DFT results

| Crystal | Symmetry | experiment | Theory | Shear modulus [GPa] | Young's modulus [GPa] |
|---|---|---|---|---|---|
| Cu2LiF5 | C2/c | - | r²SCAN | 30 | 80 |
| 2H-SiC | - | SiC (phase not stated): shear modulus 169 GPa (296 K, listed among synthetic fibers), Young's modulus 420 GPa (fibre) | r²SCAN | 201 | 466 |
| CoPt5 | P4/mmm | - | r²SCAN | 80 | 218 |
| Hg2MgSe3 | Imm2 | - | r²SCAN | 15 | 40 |
| Sn2Mn | I4/mcm | - | r²SCAN | 42 | 101 |
| Ga2Sc5Sb | I4/mcm | - | r²SCAN | 44 | 111 |
| Pd2CaSi2 | I4/mmm | - | r²SCAN | 47 | 125 |
| Zr3N4 | Pnma | Zr3N4 (Pnma): Young's modulus 171.5 GPa (film, mean of five paired hardness and modulus readings) | r2SCAN+rVV10 | 100 | 258 |
| RuMn2Si | F-43m | - | r²SCAN | 57 | 151 |
| Li3MnO3 | P42/mnm | - | r²SCAN | 39 | 101 |
| CaTeO4 | Pbcn | - | r2SCAN+rVV10 | 43 | 114 |
| Sn2AuP | R-3m | - | r²SCAN | 38 | 98 |